Simulation summary

Crystal & Symmetry & System & Theory & Remark & Result & observed \\
\hline
RbH$_{3}$Se$_{2}$O$_{6}$ & P2$_{1}$2$_{1}$2$_{1}$ & - & PBE0 & - & volume 14.7 Å³/atom & volume = 13.74 Å³/atom (diffraction) \\
C14 TiCr2 & P63/mmc & - & DFT-PBEsol & - & spin moment of Ti 0.00 μB; spin moment of Cr 0.00 μB & - \\
GdScO$_{3}$ (gadolinium scandate) & Pnma & - & RPBE & of the electrons alone, at long wavelengths & refractive index 2.22; birefringence 0.0620 & GdScO3 (Pnma): refractive index = 2.17 (film, ellipsometry at 400 nm) \\
orthorhombic barium iodide & Pnma & - & optB86b-vdW & - & calculated least direct gap 3.22 eV & - \\
andradite garnet Fe$_{2}$Ca$_{3}$Si$_{3}$O$_{12}$ & - & - & PET-OMat, Reuss's bound at 300 K, on a structure that the potential relaxed and DFT didn't & - & bulk modulus 131 GPa & bulk modulus = 158.8 GPa (andradite, 298 K) \\
marcasite-type ruthenium diarsenide & Pnnm & - & r2SCANh & - & lattice constant a 5.414 Å; lattice constant b 6.185 Å; lattice constant c 2.984 Å & a = 5.428, b = 6.183, c = 2.969 Å (diffraction, on the paper's own axes) \\
InTiNi$_{2}$ & Fm$\bar{3}$m & - & B3LYP & - & lattice constant a 6.141 Å & a = 6.099 Å (Cu2MnAl type) \\
columbite calcium metaniobate & - & on the r2SCAN structure & r2SCAN with independent particles and G0W0's gap, where absorption reaches 1 per μm & by direct transitions alone, 0.12 eV above the indirect gap & calculated optical gap 5.91 eV & - \\
Li$_{2}$ZrF$_{6}$ (lithium hexafluorozirconate) & P$\bar{3}$1m & - & r2SCANh & - & calculated band gap 8.67 eV & - \\
Re$_{2}$P & Pnma & - & revPBE & - & formation energy -0.27 eV/atom & - \\
ZnNd$_{2}$BaO$_{5}$ & I4/mcm & - & PBE+D3 & - & volume 14.7 Å³/atom & volume = 14.72 Å³/atom (diffraction) \\
Sr(NO3)2 & Pa-3 & - & PBE0 & - & formation energy -1.09 eV/atom & formation enthalpy = -978.2 kJ/mol (298 K) \\
chalcopyrite copper gallium sulfide & - & - & DFT (LDA) & without LO-TO splitting & highest zone-center phonon 367 cm-1 & highest zone-centre phonon = 372 cm⁻¹ (chalcopyrite, Raman spectroscopy) \\
Ca2Ge & Pnma & - & DFT-PBE & - & volume 28.2 Å³/atom & Ca2Ge (P63mc): volume = 31.39 Å³/atom (diffraction) \\
rock-salt yttrium nitride & - & on the r2SCAN structure & G0W0@PBE & - & calculated band gap 0.96 eV & band gap = 1.5 eV \\
Dy2S3 & Pnma & - & optB86b-vdW & - & formation energy -2.22 eV/atom & - \\
V$_{4}$Ba$_{2}$Te$_{3}$O$_{18}$ & C2/c & - & DFT-PBEsol & - & calculated band gap 2.70 eV & - \\
Eu2W3O12 & C2/c & - & BLYP & - & volume 15.3 Å³/atom & volume = 13.89 Å³/atom (diffraction) \\
TiBr$_{2}$ (titanium dibromide) & P$\bar{3}$m1 & - & rVV10 & - & formation energy -1.07 eV/atom & formation enthalpy = -402 kJ/mol (298 K) \\
Sn$_{4}$As$_{3}$ & R$\bar{3}$m & - & vdW-DF2 & without LO-TO splitting & highest zone-center phonon 154 cm-1 & Sn4As3 (R3m): highest zone-centre phonon = 178 cm⁻¹ (single crystal, polarized Raman) \\
CrVO4-type indium vanadate & - & - & MS2, Reuss's bound, as under hydrostatic pressure & - & bulk modulus 77 GPa & bulk modulus = 69 GPa (powder, synchrotron X-ray diffraction in a diamond-anvil cell) \\
Ir$_{2}$S$_{3}$ (iridium(III) sulfide) & Pbcn & - & HSE06+D3 & - & calculated band gap 1.87 eV & - \\
alpha-NiS & P63/mmc & - & vdW-DF3-opt2 & - & volume 13.2 Å³/atom & volume = 13.71 Å³/atom (300 K, diffraction) \\
YTe$_{3}$ (yttrium tritelluride) & Cmcm & - & HSE06+D3 & - & formation energy -1.14 eV/atom & - \\